SCAN gives NaCrTeS4 (space group P2/m) (-4.5% uniaxial strain along [010]) a maximum spin magnetic moment on a single atom of 2.846 Bohr magnetons.

DFT (PBE) gives La2Co9Al16 (space group Immm) a maximum spin magnetic moment on a single atom of 0.000 Bohr magnetons.

LAK gives HfVO4 (space group Cmmm) a maximum spin magnetic moment on a single atom of 1.024 Bohr magnetons.

HSE03 predicts that alpha-ferrous sulfate (-1.2% uniaxial strain along [100]) has a maximum spin magnetic moment on a single atom of 3.722 Bohr magnetons. When unstrained FeSO4 (orthorhombic, Cmcm) is measured, the ordered moment is 4.1 μB (for Fe, 4.2 K).

DFT (PBE) predicts that lithium hexafluoromanganate(IV) (space group P-3m1) has a maximum spin magnetic moment on a single atom of 2.712 Bohr magnetons.

vdW-DF-cx predicts that MnCl2 (space group C2/m) has a maximum spin magnetic moment on a single atom of 4.574 Bohr magnetons.

PBE+U predicts that Rb3CrSi2O7 (space group C2/c) has a maximum spin magnetic moment on a single atom of 2.920 Bohr magnetons.

DFT (r2SCAN) gives La8CoNi3O17 (space group C2) a maximum spin magnetic moment on a single atom of 1.520 Bohr magnetons.

DFT (PBE) predicts that CsNdO2 (space group I4_1/amd) has a maximum spin magnetic moment on a single atom of 2.877 Bohr magnetons.

DFT (LDA) gives MgCoO2 (space group Pmmm) (-2% biaxial strain in the (100) plane) a maximum spin magnetic moment on a single atom of 2.185 Bohr magnetons, a strain energy Es of 9.604 meV atom⁻¹ and an average in-plane normal stress (+ tensile, − compressive) of -8.226 GPa.

PBE+U predicts that Na2FeSnO4 (space group Pmn2_1) has a maximum spin magnetic moment on a single atom of 3.710 Bohr magnetons.

DFT (PBEsol) predicts that CoSbO4 (space group I-4m2) (remark: doubtful) has a maximum spin magnetic moment on a single atom of 0.918 Bohr magnetons.

DFT (PBE) predicts that W3Cr3B (space group Fd-3m) has a maximum spin magnetic moment on a single atom of 0.000 Bohr magnetons.

DFT (PBEsol) predicts that alpha-NaVO2 (remark: not the ground state) has a maximum spin magnetic moment on a single atom of 1.785 Bohr magnetons. As measured, NaVO2 (C2/m) has an ordered moment of 0.98 μB (powder, for V).

DFT (r2SCAN) gives SrFe2HfO6 (space group R3) (+1% biaxial strain in the (0001) plane) a maximum spin magnetic moment on a single atom of 3.981 Bohr magnetons, a strain energy Es of 2.371 meV atom⁻¹ and an average in-plane normal stress (+ tensile, − compressive) of 3.419 GPa.

DFT (LDA) predicts that H2NiSO5 (space group C2/c) (+2% uniaxial strain along [001]) has a maximum spin magnetic moment on a single atom of 1.599 Bohr magnetons.

PBE+U gives Ag3Co3MnO8 (space group R-3m) a maximum spin magnetic moment on a single atom of 3.160 Bohr magnetons.

DFT (PBE) gives double perovskite Ba2NiMoO6 (space group Fm-3m) (at 4.5 GPa) a maximum spin magnetic moment on a single atom of 1.578 Bohr magnetons. Measurements on Ba2NiMoO6 (Fm-3m) find an ordered moment of 2.04 μB (for Ni, by neutron diffraction, on a powder).

DFT (PBE) gives ScMn6GaGe5 (space group P-6m2) a maximum spin magnetic moment on a single atom of 2.030 Bohr magnetons.

rev-vdW-DF2 gives FeB2N3 (space group R32) (-2.4% biaxial strain in the (0001) plane) a maximum spin magnetic moment on a single atom of 0.691 Bohr magnetons, a strain energy Es of 22.08 meV atom⁻¹ and an average in-plane normal stress (+ tensile, − compressive) of -16.79 GPa.

DFT (r2SCAN) predicts that Mn2InAsO6 (space group Cmcm) has a maximum spin magnetic moment on a single atom of 4.510 Bohr magnetons.

revPBE gives a two-dimensional (2D) nanosheet of cobalt(II) bromide a maximum spin magnetic moment on a single atom of 2.482 Bohr magnetons.

hybrid DFT (HSE06) gives V3CrO8 (space group Cmmm) (+1.5% biaxial strain in the (001) plane, other dimensions held) a maximum spin magnetic moment on a single atom of 2.337 Bohr magnetons.

DFT (r2SCAN) predicts that K6V2O7 (space group P2_1/c) has a maximum spin magnetic moment on a single atom of 0.860 Bohr magnetons.